First-principles data

OFR2 gives lithium hexafluoroplatinate(IV) [No. 225] a volume per atom of 12.5 Å3/atom. Measurements on Li2PtF6 (P21/c) find a volume of 11.02 Å³/atom (diffraction). r2SCAN+rVV10 gives SnGe₃Se₂Te₂ [No. 160] (-1.5% axial strain in the [11̄00] direction) a volume per atom of 26.1 Å3/atom. r2SCAN predicts that K2CdSnBr6 [R3] has a volume per atom of 34.5 Å3/atom. PBEsol predicts that VGeO4 [I-4] has a volume per atom of 18.3 Å3/atom.